DFT results

Formula; Space group; System; Functional; Remark; Result; observed
hexagonal CoAl3; P6_3/mmc; (0001) face, 3.7 Å film; r²SCAN+rVV10; -; net magnetic moment 0.16 μB per atom; -
tetragonal SrZn4Ge3; P4/mmm; neutral strontium vacancy, 32-atom cell; r²SCAN+SOC; -; density of states within about 0.4 eV of the Fermi level 0.234 states/eV per atom; -
Ti4WRu3; P4/mmm; Mn substituting for Ti (8-fold site), 1 in 16; PBEsol; -; substitution energy 1.98 eV; -
tetradymite-type Bi2Te2Se; R-3m; -; r²SCAN0; -; "calculated widest gap near the Fermi level 1.571 eV; calculated gap between filled and empty levels 1.571 eV"; band gap 0.3 eV (kawazulite, rhombohedral tetradymite-type, single crystal, 295 K, infrared reflectance with Kramers-Kronig analysis)
tetragonal Ag2CuSbSe4; I-42m; -; r²SCAN; -; density of states within about 0.2 eV of the Fermi level 0.175 states/eV per atom; -
tetragonal Cu2HgSnTe4; I-42m; tungsten atom occupying a tin lattice site, 1 in 4; r²SCAN; doubtful: the moment doesn't fit the electron count, so bands are partly filled on this k-mesh; "net spin moment of the cell 1.778 μB; largest spin moment on one atom 1.304 μB"; -
hexagonal Ca3AuIn3Ge2; P-62m; -; optB88-vdW; -; density of states within about 0.4 eV of the Fermi level 0.238 states/eV per atom; -
monoclinic Ca5LaN4; C2/m; (100) face, 15.2 Å film; HSE06; -; density of states within about 0.2 eV of the Fermi level 0.232 states/eV per atom; -
Mg2Cd3Se5; Cm; Bi substituting for Se (site 1 of 5), 1 in 15; PBEsol; doubtful; "net spin moment of the cell 0.224 μB; largest spin moment on one atom 0.053 μB"; -
tetragonal Hf4CuGa; P4/mcc; (101) face, 8.1 Å film; HSE06; -; calculated band gap 0.00 eV; -
rhombohedral Sb3Se4; R-3m; isolated sheet, 2 layers; LDA; -; work function 4.67 eV; -
monoclinic Cd4Sn3GeAs8; C2; -; PBEsol; -; energy of mixing from CdSnAs2 and CdGeAs2 in the I-42d structure 4.358 meV/atom; -
rhombohedral TiCuAl5; R3m; manganese atom occupying a titanium lattice site, 1 in 4; HSEsol; -; "density of states within about 0.4 eV of the Fermi level 0.393 states/eV per atom; net spin moment of the cell 0.010 μB; largest spin moment on one atom 4.048 μB"; -
hexagonal Hf6NiSi2; P-62m; -; r²SCAN+SOC; -; density of states within about 0.4 eV of the Fermi level 0.789 states/eV per atom; -
tetragonal Ca4PdAg; P4/mcc; (110) face, 10.4 Å film; r²SCAN; -; "mean distance to the nearest neighbour 3.051 Å; distance between the film's outermost nuclei 9.960 Å; shortest distance between two atoms 2.891 Å"; -
rhombohedral BaOsF6; R-3m; calcium atom occupying a barium lattice site, 1 in 4; r²SCAN+rVV10; -; "calculated widest gap near the Fermi level 2.160 eV; calculated gap between filled and empty levels 0.559 eV"; -
rhombohedral CaHfN2; R-3m; carbon atom occupying a nitrogen lattice site, 1 in 14; r²SCAN; -; "lattice constant a 3.289 Å; lattice constant c 16.79 Å; mean distance from the doped site to its 6 nearest neighbours 2.383 Å; change in volume per atom 0.838 %"; -
orthorhombic GaS (gallium(II) sulfide); Pnnm; (010) face, 9.3 Å film; AM05; -; calculated band gap 0.00 eV; bulk GaS (P63/mmc): band gap 2.5 eV
tetragonal V4Mo5; I4/mmm; (100) face, 9.1 Å film; r²SCAN; -; work function 3.78 eV; -
ScInS2; R-3m; -; PBEsol; -; bulk modulus 54 GPa; -
rhombohedral BaPdCuSi; R3m; -; LDA; -; density of states within about 0.4 eV of the Fermi level 0.478 states/eV per atom; -
Mg3HfZr2N6; C2/m; -; PBEsol; doubtful; mean electron effective mass 0.34 electron masses; -
monoclinic CaYIr2Ga; C2; neutral calcium-on-yttrium antisite, 35-atom cell; optPBE-vdW; -; density of states within about 0.4 eV of the Fermi level 0.497 states/eV per atom; -
rhombohedral Ta2Mo5; R-3m; -; r²SCAN; -; formation energy -0.16 eV per atom; -
CaMnIrO4; P2/m; -; vdW-DF-cx; -; formation energy -1.87 eV per atom; -
cubic Ir7Rh; Fm-3m; neutral rhodium vacancy, 32-atom cell, Rh-rich; r²SCAN+SOC; doubtful; formation energy 1.73 eV; -
TiNb2Ni3Cu3Al3; Imm2; -; PBEsol; -; formation energy -0.37 eV per atom; -
CuAsSe2; -; (100) thin film, about 8 Å thick (on the ordered crystal's own axes), with P for the outermost As; r²SCAN; -; ionization potential 5.25 eV; -
CdHg3S2Te2; Amm2; -; r²SCAN; -; "lattice constant a 4.430 Å; lattice constant b 8.852 Å; lattice constant c 12.43 Å"; -
rhombohedral YSc2AlO6; R3; tin atom occupying an aluminum lattice site, 1 in 4; r²SCAN; -; "lattice constant a 5.373 Å; lattice constant c 14.19 Å; mean distance from the doped site to its 6 nearest neighbours 2.208 Å; change in volume per atom 2.836 %"; -
rhombohedral BaSrPtGe; R3m; -; PBEsol; -; "density of states within about 0.2 eV of the Fermi level 0.644 states/eV per atom; mean Fermi velocity 2.734 10⁵ m/s; shear modulus (Hill average) 8.74 GPa; Young's modulus (Hill average) 23.09 GPa; elastic constant C11 66.72 GPa; elastic constant C12 28.48 GPa"; -
tetragonal CaIrAl6; P4/mmm; -; SevenNet-0 (machine-learned potential); -; bulk modulus 84 GPa; -